Simulation summary

According to GGA-PBE, orthorhombic Tm$_3$FeB$_5$C$_2$ (Cmcm) has a volume of 11 Å³/atom.

At the vdW-DF-cx level, tetragonal MgSnO$_2$ (P4/nmm) shows a volume of 17 Å³/atom.

When unstrained YN (Fm-3m) is measured, the smallest direct gap is 1.45 eV (powder, optical absorption edge). According to B3LYP, B1 YN (+1.6% uniaxial strain along [110]) has a calculated smallest direct gap of 2.045 eV.

At the GGA-PBE level, cubic RbSrLaMoO$_6$ (F$\bar{4}$3m) shows an energy of formation of -2.5 eV/atom.

According to GGA-PBEsol, trigonal HgBiS$_2$ (P3m1) (on the lattice of InBiS2) has a calculated band gap of 0.0 eV.

At the GGA-PBEsol level, cubic VAg$_3$ (Pm$\bar{3}$m) (-0.5% uniaxial strain along [111]) shows a net moment of 0.9 μB/atom.

At the PET-MAD-S 1.6 (machine-learned potential) level, BaSrTi2O6 (Fm-3m) (+2% biaxial strain in the (111) plane) shows a volume of 13 Å³/atom.

At the optB88-vdW level, Y2Hf2O5Se2 (I4/mmm) (at 4 GPa) shows a volume of 17 Å³/atom.

At the r2SCAN meta-GGA level, orthorhombic Ta$_2$NbPS$_{10}$ (Pmm2) (at 0.5 GPa) (remark: doubtful: the cell's symmetry or starting geometry may have kept it from a lower structure) shows a density of states within about 0.4 eV of the Fermi level of 0.425 states/eV per atom.

According to DFT-LDA, a sheet of HfTe2 (remark: without LO-TO splitting) has a top optical phonon of 184 cm-1.

According to GGA-PBE, a two-dimensional (2D) nanosheet of CrGaBr$_6$ has an ionization energy of 6.6 eV.

At the GGA-PBEsol level, a two-dimensional (2D) nanosheet of GeBi$_2$Se$_4$ (remark: doubtful) shows a work function of 5.6 eV.

At the GGA-PBEsol level, rhombohedral Ni$_2$Cu$_3$ (R$\bar{3}$m) shows a lattice constant a of 2.481 Å, a lattice constant c of 30.54 Å, a density of 9.422 g/cm³, a mean distance to the nearest neighbour of 2.480 Å, a shortest distance from Cu to its first shell of neighbours of 2.480 Å and a longest distance from Cu to its first shell of neighbours of 2.521 Å.

In the lab, SrZrO3 (Pnma) shows a formation enthalpy of -1767.3 kJ/mol (298 K). According to LAK, cubic SrZrO$_3$ (remark: doubtful: it includes the strain energy of another functional's geometry) has an energy of formation of -3.6 eV/atom.

According to WC, cubic LuH$_2$ has a density of states within about 0.2 eV of the Fermi level of 0.190 states/eV per atom and a mean Fermi velocity of 7.258 10⁵ m/s.

According to GGA-PBEsol, trigonal B$_3$AlN$_2$P$_2$ (P3m1) (remark: without LO-TO splitting) has a top optical phonon of 962 cm-1.

At the PET-MAD-S 1.6 (machine-learned potential) level, SnSi3C2Ge2 (P3m1) (remark: without LO-TO splitting) shows a top optical phonon of 806 cm-1.

At the PET-OMat-S (machine-learned potential) level, orthorhombic CaSn (Cmcm) (-1% uniaxial strain along [001]) shows an energy relative to the unstrained cell of 0.561 meV/atom and a uniaxial stress, positive in tension of -0.565 GPa.

At the GGA-PBEsol level, hexagonal DyFeCo$_4$ (P$\bar{6}$m2) shows a spin polarisation near the Fermi level of -79.96 % and a largest spin moment on one atom of 4.595 μB.

Measurements on BeF2 (amorphous, glass) find a density of 1.99 g/cm³. According to GGA-PBEsol, cubic BeF$_2$ (Fm$\bar{3}$m) has a density of 3.385 g/cm³, a mean distance to the nearest neighbour of 1.957 Å, a lattice constant a of 4.518 Å and a shortest distance from Be to another atom of 1.957 Å.

When FeSi (P213) is measured, the density is 6.1 g/cm³ (cubic, 298 K) and a = 4.489 Å (B20, 298 K). At the GGA-PBEsol level, ε-FeSi (P213) shows a density of 6.517 g/cm³, a mean distance to the nearest neighbour of 2.260 Å, a lattice constant a of 4.406 Å and a mean distance from the Fe site to its 4 nearest neighbours of 2.286 Å.

According to GGA-PBE, Fe3CoNi2P3 (Amm2) has a net moment of 0.5 μB/atom.

According to PET-MAD-S 1.6+D3(BJ) (machine-learned potential), Bi4SSe3I4 (Pm) (remark: without LO-TO splitting) has a top optical phonon of 284 cm-1.

According to r2SCAN meta-GGA, tetragonal Ca$_2$MgPbGe$_2$ (P$\bar{4}$m2) (-2.4% biaxial strain in the (110) plane) (remark: doubtful) has a density of states within about 0.2 eV of the Fermi level of 0.175 states/eV per atom.

According to DFT-LDA, monoclinic PdP$_2$ (C2/c) (+1.5% biaxial strain in the (001) plane) has a volume of 16 Å³/atom.

At the DFT-LDA level, LaAsO4 (I41/amd) (at 12 GPa) shows a lattice constant a of 7.099 Å, a lattice constant c of 6.399 Å, a density of 5.721 g/cm³, a mean distance to the nearest neighbour of 1.786 Å and a change in volume of -7.321 %.

At the GGA-PBE level, orthorhombic Fe$_7$Pd (Cmmm) shows a net moment of 2.1 μB/atom.

At the TPSS level, trigonal ordered Cd$_{0.5}$Hg$_{0.5}$Te (P3m1) shows a volume of 36 Å³/atom.

According to SCAN, rutile-type IrO$_2$ (+2% uniaxial strain along [001]) has a density of states within about 0.2 eV of the Fermi level of 0.472 states/eV per atom, an energy relative to the unstrained cell of 7.155 meV/atom and a uniaxial stress, positive in tension of 11.10 GPa.

According to DFT-LDA, trigonal ordered InP$_{0.5}$Sb$_{0.5}$ (P3m1) (+1.5% uniaxial strain along [0001], other dimensions held) has a lowest optical phonon at the zone centre (negative if imaginary) of 37.67 cm⁻¹.

According to GGA-PBE, Sn2GeSi (C2/m) (+4.5% biaxial strain in the (100) plane, other dimensions held) has a mean distance to the nearest neighbour of 2.618 Å, a shortest distance from Sn to its first shell of neighbours of 2.735 Å and a longest distance from Sn to its first shell of neighbours of 2.967 Å.

According to GGA-PBEsol, tetragonal ordered Ga$_{0.5}$Al$_{0.5}$Bi (P$\bar{4}$m2) (+4.5% shear strain between [100] and [001]) has a calculated band gap of 0.0 eV.